First-principles data

* YbFe2O4 (R-3m): r2SCAN lattice constant a 3.439 Å, lattice constant c 24.972 Å [measured: a = 3.452 Å ((1,1)-type)]
* Cd4As2Br3 (Pa-3): HSEsol lattice constant a 12.618 Å [measured: a = 12.625 Å (150 K, diffraction)]